A nanosheet of TiTaS2Te2 was studied in DFT (PBEsol), where its work function equals 4.7 eV. Within MACE-MPA-0 (machine-learned potential), ordered Na3OBr0.5I0.5 (space group P4/mmm, #123) ((100) plane strained biaxially by +1%) is found to have an energy relative to the unstrained cell of 0.872 meV/atom and a mean in-plane stress, positive in tension of 0.660 GPa. Within DFT (PBEsol), Sn2CGe (space group P63mc) (+1% biaxial strain in the (0001) plane) is found to have a strain normal to the (0001) plane of -0.491 %. rhombohedral Sb (space group R-3m) was studied in MACE-MPA-0 (machine-learned potential) (remark: doubtful: it relaxed to a cell whose proportions differ from the given one's by over 8%), where its volume equals 32 Å³ per atom. Experimentally, it has a volume of 30.14 Å³/atom (diffraction). MgCoO2 (space group Cm) (-0.5% biaxial strain in the (100) plane) was studied in DFT (PBE), where its net magnetic moment equals 0.0 μB per atom. Within DFT (PBE), Pb2HfNbO6 (space group P4/mmm, #123) is found to have a bulk modulus of 170 GPa. Within DFT (PBE), Si2GeO6 (space group C2, #5) ((001) plane strained biaxially by +1.5%) is found to have a volume of 14 Å³ per atom. Within DFT (PBEsol), Li2VGaO4 (space group P2/m, #10) is found to have a density of states within about 0.2 eV of the Fermi level of 0.350 states/eV per atom, a spin polarisation near the Fermi level of 100 % and a largest spin moment on one atom of 1.801 μB. Within r2SCAN meta-GGA, CoAuCuIn (space group F-43m) is found to have a net magnetic moment of 0.4 μB per atom. Within PET-OMAD-S+D3(BJ) (machine-learned potential), Ba2HfPbO6 (space group P4/mmm) (+1.2% uniaxial strain along [001]) is found to have an energy relative to the unstrained cell of 1.570 meV/atom and a uniaxial stress, positive in tension of 2.794 GPa. NbTiN2 (space group P-6m2, #187) was studied in PET-OMAD-S (machine-learned potential), where its bulk modulus equals 272 GPa. Within PET-OMat-S+D3(BJ) (machine-learned potential), LiAlBr4 (space group P-4m2) (remark: doubtful: the cell is unstable against strain in DFT) is found to have an elastic constant C11 of -27.59 GPa, an elastic constant C12 of 125.5 GPa, an elastic constant C13 of 23.72 GPa, an elastic constant C33 of 39.05 GPa and an elastic constant C44 of -112.8 GPa. Mg3Sn3S5Se (space group P3m1) was studied in PET-OMAD-S (machine-learned potential), where its formation energy equals -0.9 eV per atom. Within GW (G0W0@PBE), InNbO4 (space group P-4m2, #115) is found to have a calculated smallest direct gap of 3.387 eV. Within PET-OMAD-S (machine-learned potential), In2GaPAs2 (space group P3m1, #156) (remark: without LO-TO splitting) is found to have a highest zone-center phonon frequency of 336 cm⁻¹. KAuO2 (space group Cmcm, #63) (keeping the KCuO2 lattice) was studied in DFT-LDA, where its calculated smallest direct gap equals 2.064 eV. Within AM05, Ti6AlSiC4 (space group P-6m2, #187) is found to have a density of states within about 0.4 eV of the Fermi level of 0.315 states/eV per atom. Within DFT-LDA, MgO (space group Fm-3m) (+1.5% biaxial strain in the (111) plane) is found to have a lowest optical phonon at the zone centre (negative if imaginary) of 383.9 cm⁻¹, a mean electronic relative permittivity of 3.217, a long-wavelength refractive index (mean over directions) of 1.794 and a birefringence (extraordinary less ordinary index) of -0.009. As measured, unstrained MgO (Fm-3m) has an electronic permittivity of 2.95 (square of refractive index). As measured, unstrained MgO (periclase, Fm-3m) has a refractive index of 1.74 (visible light). Sb2CS (space group R3m, #160) was studied in DFT (PBE), where its volume equals 21 Å³ per atom. Within PBE+D3(BJ), BiTaTe4 (space group Pmn21) is found to have a lattice constant a of 3.865 Å, a lattice constant b of 7.463 Å, a lattice constant c of 12.71 Å, a density of 8.160 g/cm³ and a mean distance to the nearest neighbour of 2.822 Å. NaSbO2 (space group P4mm, #99) ((110) plane strained biaxially by -1%) was studied in DFT (PBEsol), where its lowest optical phonon at the zone centre (negative if imaginary) equals 189.2 cm⁻¹. Within HSEsol, a sheet of InSe is found to have an ionization potential of 6.6 eV. Within DFT (PBEsol), 3C-SiC (space group F-43m, #216) ((001) plane strained biaxially by +2%) is found to have a density of 3.136 g/cm³, a mean distance to the nearest neighbour of 1.904 Å, a shortest distance from Si to its first shell of neighbours of 1.904 Å, a longest distance from Si to its first shell of neighbours of 1.904 Å and a strain normal to the (001) plane of -1.445 %. In the lab, unstrained SiC (β, F-43m) shows a density of 3.19 g/cm³ (whiskers). Within LAK, RhCu2Al2 (space group R3m, #160) (keeping the NiCu2Al2 lattice) is found to have a calculated band gap of 0.0 eV. ZnIn2Se4 (space group I-4) (+1% biaxial strain in the (001) plane) was studied in DFT (PBEsol), where its mean in-plane stress, positive in tension equals 0.479 GPa. Fe (space group I4/mmm, #139) (uniaxially strained by +1.6% along [100], zero transverse strain) was studied in DFT (PBEsol), where its density of states within about 0.4 eV of the Fermi level equals 1.365 states/eV per atom and its largest spin moment on one atom equals 1.607 μB. Measurements on unstrained Fe (γ, Fm-3m) find an ordered moment of 0.7 μB (for Fe, neutron diffraction). Within r2SCAN meta-GGA, In4P3As (space group Pm) is found to have a lattice constant a of 6.901 Å, a lattice constant b of 4.204 Å, a lattice constant c of 7.278 Å, a density of 4.932 g/cm³, a mean distance to the nearest neighbour of 2.566 Å and a β of the conventional cell of 90.01 °. CoNiAl2 (space group P4/mmm, #123) (at 8 gigapascals) was studied in MACE-MPA-0 (machine-learned potential), where its lowest optical phonon at the zone centre (negative if imaginary) equals 180.3 cm⁻¹. Within DFT (PBE), Sr2MnFeO6 (space group P4/mmm, #123) ((001) plane strained biaxially by +1.5%) is found to have a net magnetic moment of 0.7 μB per atom. W2TiRuO8 (space group Pm, #6) ((001) plane strained biaxially by +1%) was studied in DFT (PBE), where its lattice constant a equals 4.881 Å, its lattice constant b equals 2.884 Å, its lattice constant c equals 9.544 Å, its density equals 7.968 g/cm³, its mean distance to the nearest neighbour equals 1.938 Å and its shortest distance from W to its first shell of neighbours equals 1.852 Å. Within PET-MAD-S 1.6 (machine-learned potential), WTi3O8 (space group P2/m, #10) is found to have a volume of 11 Å³ per atom. Within DFT (PBEsol), a nanosheet of GaTe (isotropic in-plane strain of +1.2%) (remark: without LO-TO splitting) is found to have a highest zone-center phonon frequency of 280 cm⁻¹.